Simulation summary

Formula & Space group & Case & Functional & Remark & Highest zone-center phonon [cm-1] & measured \\
\hline
Li2AgBi & Cmcm & - & MACE-MPA-0 (machine-learned potential) & without LO-TO splitting & 343 & - \\
Cd2ZnS2Se & Imm2 & - & PBE & without LO-TO splitting & 282 & - \\
NbWS4 & P-6m2 & +3% biaxial strain in the (0001) plane & PBE+D3(BJ) & without LO-TO splitting & 407 & - \\
TiO2(B) & C2/m & at 6 gigapascals & Buckingham (force field) & without LO-TO splitting & 970 & TiO2 (C2/m): highest zone-centre phonon = 857 cm⁻¹ (nanostructure, Raman spectroscopy) \\